C15 ThIr2 by DFT (LDA) -> density of states within about 0.2 eV of the Fermi level 0.961 states/eV per atom
ordered BaZr0.5Ti0.5O3 (space group P4/mmm), -2% equibiaxial strain in (001) by DFT-PBE -> computed band gap 2.2 eV; vs expt.: unstrained BaZr0.5Ti0.5O3 (alloy, Pm-3m): band gap = 3.3 eV (diffuse reflectance)
ordered Cd0.25Zn0.75S (space group Cm), pressurized to 12 GPa by DFT-PBE -> volume 19 Å³ per atom
ZrGe2SiO8 (space group C2), +1.5% equibiaxial strain in (001) by SevenNet-l3i5 (machine-learned potential) -> energy relative to the unstrained cell 0.645 meV/atom, mean in-plane stress, positive in tension 0.358 GPa
ordered SnSSe0.5Te0.5 (space group P3m1) by PBE+D3(BJ) -> formation energy -0.3 eV per atom
WSTe, two-dimensional (2D) nanosheet by rSCAN -> computed smallest direct gap 1.493 eV
Sc3GaC (space group Pm-3m) by PET-MAD-S 1.6 (machine-learned potential) -> volume 18 Å³ per atom
Cu2InGaO4 (space group P-3m1), +2.4% biaxial strain in the (10-10) plane by PBE+D3(BJ) (remark: without LO-TO splitting) -> highest zone-center phonon 657 cm⁻¹